Calculated properties

* NaCrS2 (sodium chromium disulfide) (P-3m1, trigonal), (11-20) surface, 7.0 Å film: PBEsol ionization potential 4.11 eV
* SnSiGe2 (I-42d, tetragonal), (110) surface, 10.3 Å film, hydrogen-capped: PBEsol distance between the slab's top and bottom atomic planes, not counting H 8.383 Å, minimum interatomic distance excluding H atoms 2.382 Å
* InZnScO4 (Imma, orthorhombic), neutral Zn-on-Sc antisite (ZnSc), 28-atom cell: PBE average nearest-neighbor outward relaxation at the defect site 0.008 Å, displacement d_max of the most displaced host atom 0.037 Å
* InSb3Se3Te3, ultrathin sheet: HSE06@PBE (remark: doubtful) electron affinity 4.67 eV
* InGaS3 (R32), neutral Ga-on-In antisite, 30-atom cell, from the pure elements: PET-OMat-S+D3(BJ) (machine-learned potential) formation energy E_f 0.12 eV
* AlN (aluminum nitride) (F-43m, cubic), (110) surface, 12.4 Å film: PBEsol surface formation energy 2.44 J/m2
* Mg2PCl (R3m), Se substituting for Cl, 1 in 7: PBE ΔE_sub 0.38 eV
* InBP2 (P3m1, trigonal): SevenNet-0 (machine-learned potential) V/N 17.5 A^3/atom
* CdMg4O5 (I4/m, tetragonal): HSE06 theoretical width of the largest electronic gap close to EF 3.809 eV, theoretical E_gap (HOMO-LUMO) 3.809 eV
* MnP-type iron monophosphide (Pnma, orthorhombic), (100) surface, 7.6 Å film: PBEsol (remark: not the ground state) ⟨dNN⟩ 2.203 Å, distance between the top and bottom atomic planes of the slab 6.944 Å, separation of the closest pair of atoms 2.177 Å
* TiMo2HfO8 (P2/m, monoclinic): PBEsol (remark: doubtful) largest atomic spin magnetic moment 1.553 Bohr magnetons
* epsilon-dititanium nitride (P42/mnm, tetragonal): PBE V/N 12.4 A^3/atom; vs expt.: volume 12.37 Å³/atom (diffraction)
* RuSnSr2O6 (I4/m, tetragonal): LDA density of electronic states g(E) within roughly 0.4 eV on either side of the Fermi level 0.399 states/eV per atom, spin polarization near the Fermi level -68.93 %, largest atomic spin magnetic moment 1.040 Bohr magnetons
* Ga4Te2SeS (P3m1, trigonal), neutral vacant Ga site (VGa) (site 4 of 4), 32-atom cell, from the pure elements: PBE+D3(BJ) formation energy E_f 1.84 eV
* Ni2HfSi2 (I4/mmm, tetragonal), (100) surface, 3.7 Å film: PBEsol density of electronic states g(E) within roughly 0.2 eV on either side of the Fermi level 0.620 states/eV per atom
* InGa5As6 (Pm): PBEsol bulk modulus B 66 GPa
* Al4Ba (I4/mmm, tetragonal), (100) surface, 11.3 Å film: PBEsol+D3(BJ) (remark: doubtful) density of electronic states g(E) within roughly 0.2 eV on either side of the Fermi level 0.432 states/eV per atom
* Mo4Se7S (R3m, rhombohedral): LDA theoretical energy band gap 0.85 eV
* 4H-niobium diselenide (P-6m2, hexagonal), ultrathin sheet, 2 layers: optB88-vdW density of electronic states g(E) within roughly 0.2 eV on either side of the Fermi level 0.879 states/eV per atom
* RuIr (C2/m), (100) surface, 17.5 Å film: LDA electron work function 5.60 eV
* Al2O3 (Pbcn), (100) surface, 7.1 Å film: PBE electron affinity 2.12 eV; vs expt.: Al2O3 (phase not stated): electron affinity 1.92 eV
* SiGe5N8 (Pm, monoclinic), neutral native Ge interstitial (Ge_i), 28-atom cell, from the pure elements: PBEsol formation energy E_f 4.42 eV
* MnCsP (P4/nmm, tetragonal), (100) surface, 9.5 Å film: MACE-MPA-0 (machine-learned potential) surface formation energy 0.34 J/m2
* Fe2CaPAs (I4mm, tetragonal), (100) surface, 5.8 Å film: PBEsol (remark: doubtful) electron work function 4.13 eV
* Si2CGe (R3m), B substituting for C, 1 in 7: rev-vdW-DF2 (remark: doubtful) ΔE_sub -1.55 eV
* ZrGeO4 (zirconium germanate) (I-4m2, tetragonal): rigid-ion Morse (force field) (remark: doubtful: it relaxed to a cell whose proportions differ from the given one's by over 8%) V/N 12.3 A^3/atom; vs expt.: ZrGeO4 (I41/a): volume 10.41 Å³/atom (diffraction)
* In6Cd6Zn3Mg (P1, triclinic): PET-OMat-S (machine-learned potential) V/N 23.5 A^3/atom
* PbTlBr3 (Pnma, orthorhombic): revPBE (remark: doubtful: it includes the strain energy of another functional's geometry) ΔHf -0.94 eV per atom
* As15Te (P1), middle pair: PBEsol+D3(BJ) theoretical E_gap (HOMO-LUMO) 0.000 eV
* Pb2AlNbO6 (Pm), neutral Pb vacancy, 30-atom cell: HSE06@PBE theoretical width of the largest electronic gap close to EF 1.983 eV, theoretical E_gap (HOMO-LUMO) 1.204 eV
* SnTaTe4 (P2/m, monoclinic): PBE+D3(BJ) ΔHf -0.21 eV per atom
* MnP-type nickel monosilicide, (001) surface, 5.5 Å film: revPBE electron work function 4.05 eV; vs expt.: NiSi (Pnma): work function 4.84 eV